Simulation summary

SevenNet-0 (machine-learned potential) gives tetragonal RuPdSn8 (I-4c2) a lowest Γ-point phonon frequency excluding acoustic modes (imaginary reported as negative) of 18.81 cm^-1.
MACE-MPA-0 (machine-learned potential) gives Sc2BiAlO6 (Cm) an E_form of -2.82 eV atom⁻¹.
LDA predicts that orthorhombic Al3Ga5N8 (Pmm2) has a harmonic average of the effective mass of holes over crystal directions of 0.493 mₑ.
PBE predicts that cubic Ba2SnTiO6 (Fm-3m) has a ΔE (vs. P4/mmm phase) of -12.99 meV atom⁻¹.
SevenNet-0 (machine-learned potential) gives trigonal ScInN2 (P3m1) an elastic modulus C44 of 42.29 GPa.
WC gives rocksalt NbC (Fm-3m) an average DOS within approximately ±0.2 eV of the Fermi level of 0.365 states/eV per atom and an average vF of 8.111 10⁵ m/s.
PBE gives HoCoSn (Pnma) an E_form of -0.49 eV atom⁻¹.
GFN1-xTB (tight binding) gives hexagonal NbW3S8 (P-6m2) (under biaxial strain of +1.2% in the (0001) plane) (remark: doubtful: the average over energy may be far from the value at the Fermi level itself, and can even change the other way) an average DOS within approximately ±0.4 eV of the Fermi level of 0.262 states/eV per atom.
HSE06@PBE gives orthorhombic Al2B2N3P (Pmm2) a theoretical direct gap Eg,dir of 2.309 eV.
PBEsol predicts that tetragonal Al4NPAs2 (P-42m) (lattice fixed to that of Ga4NPAs2) (remark: doubtful) has an average DOS within approximately ±0.2 eV of the Fermi level of 0.034 states/eV per atom.
PBEsol predicts that CrB-type ZrNi (at 5 GPa) has an average volume per atom of 15.7 Å3/atom. Measurements on ZrNi (Cmcm) at ambient pressure find a volume of 16.65 Å³/atom (diffraction).
revPBE predicts that cubic Be4CuAl (F-43m) has an average DOS within approximately ±0.2 eV of the Fermi level of 0.138 states/eV per atom.
revPBE predicts that Co2PI (P-6m2) has an E_form of 0.15 eV atom⁻¹.
MACE-MPA-0 (machine-learned potential) gives Hf2SiGe (Pmmm) a lowest Γ-point phonon frequency excluding acoustic modes (imaginary reported as negative) of 44.57 cm^-1.
WC gives tetragonal TaP (I41md) (-0.8% [100] uniaxial strain) a theoretical band gap of 0.00 eV. In experiments on unstrained TaP (I41md), the band gap is 0 eV (metallic, no gap).
MACE-MPA-0 (machine-learned potential) predicts that trigonal LaYO3 (P3m1) has an average volume per atom of 15.3 Å3/atom.
PBE+D4 gives trigonal InGa3Se4 (P3m1) a theoretical band gap of 0.60 eV.
LDA gives alpha-cristobalite SiO2 (P41212) (+3% biaxial strain in the (110) plane, other dimensions held) a harmonic average of the effective mass of holes over crystal directions of 1.745 mₑ.
r2SCAN gives orthorhombic MoCrO6 (Amm2) a harmonic average of the effective mass of holes over crystal directions of 1.457 mₑ.
PBEsol gives orthorhombic TiSi (Cmmm) (input structure: Cmmm, No. 65) an average DOS within approximately ±0.2 eV of the Fermi level of 0.566 states/eV per atom.
PBEsol gives SnSi3O8 (C2) (on the lattice of GeSi3O8) a mean nearest-neighbour distance of 1.652 Å and an average of the 4 shortest interatomic distances from the Sn site of 1.945 Å.
optB88-vdW gives tetragonal CuI (remark: without LO-TO splitting) a highest phonon wavenumber at q = 0 (without LO–TO splitting) of 165 cm^-1. When CuI (zinc blende (gamma), F-43m) is measured, the highest zone-centre phonon is 133.3 cm⁻¹ (single crystal, 10 K, first-order Raman scattering).
r2SCAN predicts that D022 MoAl3 (+1.6% [110] uniaxial strain) has an average volume per atom of 15.0 Å3/atom. As measured, unstrained MoAl3 (Cm) has a volume of 15.11 Å³/atom (diffraction).
LDA gives monoclinic SnGe3S4 (Pm) (remark: doubtful: the gap is so narrow that the bands may be crossed or inverted) a theoretical direct gap Eg,dir of 0.124 eV. Measurements on Ge0.75Sn0.25S (Pnma) find a smallest direct gap of 1.43 eV (nanostructure, diffuse reflectance).